Simulation summary

FeScSe3 in C2/m
functional: r²SCAN+rVV10
volume: 24 Å³ per atom

Cr6Ga3CN2 in Cmcm
functional: DFT-r2SCAN
density: 6.67 g/cm³
energy above competing phases: 20 meV/atom
cohesive energy: 4.23 eV/atom
states at Fermi level: 0.46 per eV per atom

ZrTa2C2 in P3m1, no spin
functional: DFT-r2SCAN
formation energy: -0.7 eV per atom

TiMn3Ir4 in Cmmm
functional: r²SCAN with spin-orbit coupling in second variation
orbital moment of the most magnetic atom in r2SCAN: 0.048 μB

Mo2O5 in C2/c
functional: r²SCAN+rVV10
volume: 11 Å³ per atom

In2GeTe4 in I-4
functional: the RPA on formation and cohesion (on r²SCAN's orbitals)
cohesive energy by the RPA: 2.71 eV per atom
formation energy by the RPA: -0.19 eV per atom

Os6PtB7 in P-6m2
functional: DFT-r2SCAN
magnetic moment: 0.0 μB per atom

TiMnRu2Si2 in P-3m1, (01-12) surface plane, no spin
functional: DFT-PBEsol
work function: 4.7 eV

Ca3SiSe5 in P42/mcm
functional: DFT-r2SCAN
volume: 29 Å³ per atom

Sr16V8O31 in P1
functional: r²SCAN+U
density: 5.12 g/cm³

Ga2Se2S in Cc, (010) surface plane
functional: r²SCAN+rVV10
surface energy: 0.5 J/m²

CoPd5Si2 in P-1
functional: DFT-r2SCAN
formation energy: -0.5 eV per atom

B2O3 in Cc
functional: r²SCAN+rVV10
shear modulus: 14 GPa
Young's modulus: 33 GPa
expt.: B2O3 (amorphous): Young's modulus 17 GPa; B2O3 (amorphous, glass): shear modulus 6.7 GPa (ultrasonic)

Zn3As2 in R-3
functional: DFT-r2SCAN
volume: 20 Å³ per atom
expt.: Zn3As2 (Pn-3m): volume 19.61 Å³/atom (diffraction)

BiRu2O7 in I212121
functional: DFT-r2SCAN
density: 6.58 g/cm³
energy above competing phases: 94 meV/atom
cohesive energy: 4.46 eV/atom
states at Fermi level: 0.17 per eV per atom

BiFe3O6 in P212121
functional: r²SCAN+U+rVV10
formation energy: -1.6 eV per atom

FeRhO3 in P63/mmc
functional: r²SCAN+U
density: 6.36 g/cm³
energy above competing phases: 46 meV/atom

AlHf3N5 in Pm
functional: DFT-r2SCAN
density: 9.29 g/cm³
energy above competing phases: 40 meV/atom
cohesive energy: 6.96 eV/atom
states at Fermi level: 0.05 per eV per atom

K10MgSc8GeS20 in P2
functional: DFT-HSE06
density: 2.71 g/cm³
energy above competing phases: 47 meV/atom

La9Cr2Ti4N18 in C2/m, double counting: fixed, bands: r2scan, kelvin: 600
functional: r²SCAN+DMFT at 600 K with a fixed double counting, paramagnetic
paramagnet's gap by DMFT: 0.0 eV
mass enhancement by DMFT: 1.24
paramagnet's largest lasting local moment along one axis by DMFT: 0.37 μB
largest instantaneous local moment along one axis by DMFT: 1.77 μB

NiMnO3 in R3c
functional: r²SCAN+U
magnetic moment: 0.2 μB per atom
expt.: NiMnO3 (ilmenite, R-3): saturation moment per atom 0.14 μB (approximate, per formula unit)

MgMn22B6 in Fm-3m
functional: DFT-r2SCAN
density: 6.67 g/cm³
cohesive energy: 3.93 eV/atom
states at Fermi level: 0.53 per eV per atom

AuGeN in P21/m
functional: DFT-r2SCAN
volume: 15 Å³ per atom

Mn2FeMoO6 in P1
functional: r²SCAN+U
formation energy: -1.9 eV per atom